Computed values

crystal; space group; case; theory; result; lab value
Na2PdBr4; #12; -; r2SCAN+rVV10; formation energy -1.2 eV/atom; -
ordered LuSBr0.5Cl0.5; #25; -; HSE06; computed least direct gap 3.86 eV; -
Cs3PO4; Imm2; gap: HSE06, wavelength: 589, thickness: 500; r2SCAN with independent particles and HSE06's gap, where absorption reaches 1 per μm; photon energy at which absorption reaches 1 per μm 5.98 eV; -
CsKO; #129; -; HSE06; computed least direct gap 2.86 eV; -
Sr2HgO2Cl2; #12; -; DD-r2SCANH with spin-orbit coupling; computed band gap 6.4 eV; -
LiZrPt2; #123; -; r2SCAN, from the optical spectrum; plasma energy of the free electrons 5.06 eV; -
LiRaCl3; #167; -; HSE06; computed least direct gap 6.19 eV; -
MoReGa5Ge; #65; -; r2SCAN, from the Fermi surface; mean plasma frequency 2.14 eV; -
LiGeSbTe3; #9; gap: own, wavelength: 589, thickness: 500; r2SCAN+rVV10 with independent particles and r2SCAN+rVV10's gap, at long wavelengths; "long-wave refractive index by independent particles 5.51; long-wave birefringence by independent particles 2.138"; -
IrBiAs; #14; -; r²SCAN; static dielectric constant 40; -
K3InSiS4; P21; -; r²SCAN; magnetic moment 0.0 μB/atom; -
Pb2SnI2Cl4; #166; -; r2SCAN+rVV10; magnetic moment 0.0 μB/atom; -
YAlGe; P63/mmc; -; r²SCAN; volume 21 Å³/atom; YAlGe (Cmcm): volume 20.31 Å³/atom (diffraction)
LiSbO3; C2/m; -; r²SCAN; magnetic moment 0.0 μB/atom; -
CaCN2; #166; -; PBEsol; density 2.33 g/cm³; density 2.3 g/cm³ (given as specific gravity)
Er3CuSiS7; #173; -; r²SCAN; "density 5.78 g/cm³; energy above competing phases -15 meV/atom"; density 5.785 g/cm³ (hexagonal, calculated from X-ray cell)
LiDyRhBi; #216; -; r²SCAN; volume 19 Å³/atom; -
LiAlGe; P4/nmm; -; r²SCAN; formation energy -0.3 eV/atom; -
RbBSe2; #15; -; r2SCAN+rVV10; volume 26 Å³/atom; -
In3TaTe4; #217; -; rev-vdW-DF2; magnetic moment 0.0 μB/atom; -
CaMg2Pt2; P4/mmm; -; r²SCAN; magnetic moment 0.0 μB/atom; -
AcIF2; #166; -; PBEsol; volume 24 Å³/atom; -
Hf2TcOs; #225; -; r²SCAN; magnetic moment 0.0 μB/atom; -
Ti2NS2I; P21/m; -; optB86b-vdW; "density 4.03 g/cm³; states at Fermi level 0.445 per eV per atom"; -
BaTl4Pb4; #139; -; r2SCAN+rVV10; "density 10.41 g/cm³; energy above competing phases 59 meV/atom; cohesive energy 2.84 eV/atom; states at Fermi level 0.49 per eV per atom"; -
Rh3Be2; #139; -; anisotropic Eliashberg theory in r2SCAN; superconducting temperature by anisotropic Eliashberg theory in r2SCAN 2.5 K; -
Li3Al3SiCl16; P-43n; -; r²SCAN; formation energy -1.8 eV/atom; -
YAu4Si2; #65; -; PBEsol; rise of the phonon-limited resistivity with temperature at 300 K 0.35 % per K; -
SrSn2; #186; -; r²SCAN; volume 34 Å³/atom; -
TlAgTe; #129; -; r²SCAN; formation energy -0.3 eV/atom; TlAgTe (Pnma): formation enthalpy -63.59 kJ/mol (298 K, EMF)
NaZn2As2H; P3m1; -; r²SCAN; magnetic moment 0.0 μB/atom; -
LiAuSb; #216; -; phonons alone in r2SCAN, at 300 K; mean free path of electrons at 300 K in r2SCAN 9.7 nm; -